Computed values

With PBE+SOC, we obtain for Fe1 Pd1 (No. 221) (remark: not the ground state) a net magnetization of 1.71 μ_B/atom. Measurements on Fe0.5Pd0.5 (alloy, Fm-3m) find a saturation moment per atom of 1.586 μB. With SevenNet-0 (machine-learned potential), we obtain for 2H-SiC (P63mc) a total-energy difference E − E_R3m of 4.96 meV atom⁻¹. Calculations on Al1 B1 O3 (No. 167) (lattice fixed to that of GaBO₃) with HSE06@PBE yield a calculated E_g^dir of 6.943 eV. Calculations on h-BN (P63/mmc) (-1% biaxial strain in the (0001) plane) with LDA yield a calculated E_g^dir of 3.506 eV. As measured, BN (hexagonal (layered), P63/mmc) has a smallest direct gap of 6.42 eV (film, 300 K, photocurrent excitation spectroscopy). With HSEsol, we obtain for O7 Tl4 V2 (No. 164) (uniaxial strain ∥ [11̄00]: +2%) a calculated E_g^dir of 3.447 eV. Calculations on Al4 O7 Sr1 (No. 15) (uniaxial strain ∥ [100]: -1.2%) with rigid-ion Morse (force field) yield an energy difference ΔE with respect to the unstrained lattice of 0.610 meV atom⁻¹ and a uniaxial normal stress (compression negative) of -1.353 GPa. Calculations on MgCd3Zn2S6 (P3m1) with LDA yield a calculated E_g of 1.22 eV. Calculations on FeGeSi (Ima2) (+3.6% shear strain between [001] and [100]) with PBE yield an average nearest-neighbor distance ⟨d_NN⟩ of 2.438 Å, a d_min(Ge–first shell) of 2.473 Å and a longest Ge bond length in the first coordination shell of 2.563 Å. With PBE, we obtain for cubic perovskite SrCoO3 (Pm-3m) (spins alternating (110) planes) a calculated E_g of 0.00 eV. With PBEsol, we obtain for TiMoGe4 (P2/c) a heat of formation of -0.35 eV per atom. With PBE, we obtain for PbZrO3 (Amm2) (-0.8% uniaxial strain along [100]) a longest Pb bond length in the first coordination shell of 2.657 Å and an average transverse strain of 0.256 %. With PBE, we obtain for La1 O3 Y1 (No. 156) ((112̄0) biaxial strain, ε = -2.4%) an atomic volume of 14.9 Å³/atom. Calculations on B6 N5 P1 (No. 8) ((001) biaxial strain, ε = +0.8%) with rev-vdW-DF2 yield a longest B bond length in the first coordination shell of 1.491 Å and a strain perpendicular to the (001) plane of -1.426 %. Calculations on bcc Fe (Im-3m) (at 2 GPa) with PBE yield a unit-cell parameter a of 2.826 Å, a ρ of 8.218 g/cc, an average nearest-neighbor distance ⟨d_NN⟩ of 2.447 Å, a d_min(Fe–first shell) of 2.447 Å, a longest Fe bond length in the first coordination shell of 2.447 Å and a volumetric strain of -1.013 %. As measured, Fe (Im-3m) at ambient pressure has a density of 7870 kg/m³ (at STP). As measured, Fe (bcc, Im-3m) at ambient pressure has a = 2.866 Å (powder XRD). With PET-OMAD-S+D3(BJ) (machine-learned potential), we obtain for a free-standing 2D crystal of Ga1 In1 S1 Se1 (in-plane ε_xx = ε_yy = -0.5%) an energy difference ΔE with respect to the unstrained lattice of 0.419 meV atom⁻¹ and an average in-plane stress (tensile positive) of -0.446 N/m. Calculations on Al1 Li2 Pb1 (No. 123) with PBE+D3 yield an atomic volume of 18.3 Å³/atom. With PBE, we obtain for O6 Si2 Ti1 (No. 5) (remark: without LO-TO splitting) a highest-frequency Γ mode without LO–TO splitting of 1094 cm⁻¹. Calculations on Cr1 Na1 S4 Te1 (No. 10) (uniaxial strain ∥ [010]: -4.5%) with PBEsol yield a maximum local spin moment of 2.663 μB. Calculations on α-WC ((0001) biaxial strain, ε = -2%) with PET-OMat-S (machine-learned potential) (remark: without LO-TO splitting) yield a highest-frequency Γ mode without LO–TO splitting of 634 cm⁻¹. Calculations on As2 Ni1 O6 (No. 162) with LDA+U yield a maximum local spin moment of 1.815 μB. As measured, it has an ordered moment of 2.11 μB (for Ni, neutron powder diffraction). With GLLB-SC, we obtain for BaSrTi2O6 (P4/mmm) (-1.5% biaxial strain in the (110) plane) a conduction-band effective mass of 0.75 m0. With MACE-MPA-0 (machine-learned potential), we obtain for Ni (Fm-3m) (-1.5% biaxial strain in the (111) plane, other dimensions held) an energy difference ΔE with respect to the unstrained lattice of 8.500 meV atom⁻¹ and a ⟨σ_∥⟩ (tension positive) of -8.698 GPa. With PBE, we obtain for Al1 As1 O3 (No. 160) (under 6 GPa) a unit-cell parameter a of 5.292 Å, a lattice parameter c of 6.842 Å, a ρ of 4.500 g/cc, an average nearest-neighbor distance ⟨d_NN⟩ of 1.844 Å, a d_min(O–first shell) of 1.838 Å and a longest O bond length in the first coordination shell of 2.018 Å. With PET-OMAD-S (machine-learned potential), we obtain for Ge1 Pd2 Pt2 Si3 (No. 6) ((001) biaxial strain, ε = -0.5%) an energy difference ΔE with respect to the unstrained lattice of 0.516 meV atom⁻¹ and a ⟨σ_∥⟩ (tension positive) of -1.095 GPa. With LDA, we obtain for Mo1 O6 Se1 (No. 123) an atomic volume of 13.4 Å³/atom. With PET-OMAD-S (machine-learned potential), we obtain for Al3 Ga2 In1 N6 (No. 156) an atomic volume of 11.6 Å³/atom. Calculations on Pb2Si4CGe5 (P3m1) with PET-OMat-S (machine-learned potential) yield an incompressibility of 53 GPa. With PBEsol, we obtain for Be4 O7 Te1 (No. 216) ((111) biaxial strain, ε = -1%) a unit-cell parameter a of 7.567 Å, a ρ of 4.225 g/cc, an average nearest-neighbor distance ⟨d_NN⟩ of 1.645 Å, a d_min(Te–first shell) of 1.924 Å, a longest Te bond length in the first coordination shell of 1.925 Å and a strain perpendicular to the (111) plane of 0.524 %. In experiments on unstrained Be4 O7 Te1 (F-43m), a = 7.577 Å (diffraction). In experiments on unstrained Be4 O7 Te1 (cubic, F-43m), the density is 4.2 g/cm³ (powder, measured density). Calculations on Br1 Gd1 O1 (No. 129) ((001)-plane biaxial strain: -3%, cell clamped out of plane) with HSE06 yield a maximum local spin moment of 6.846 μB. With SevenNet-l3i5 (machine-learned potential), we obtain for O8 Si3 Ti1 (No. 21) an atomic volume of 9.5 Å³/atom. Calculations on MnFePtNi (Pmm2) (+1% biaxial strain in the (010) plane) with PBE (remark: doubtful) yield a net magnetization of 0.00 μ_B/atom. Calculations on Al4 As1 Sb3 (No. 65) (under 2 GPa) with r2SCAN yield a unit-cell parameter a of 6.891 Å, a cell length b of 13.79 Å, a lattice parameter c of 3.417 Å, a ρ of 5.607 g/cc, an average nearest-neighbor distance ⟨d_NN⟩ of 2.860 Å and a d_min(Al–first shell) of 2.727 Å.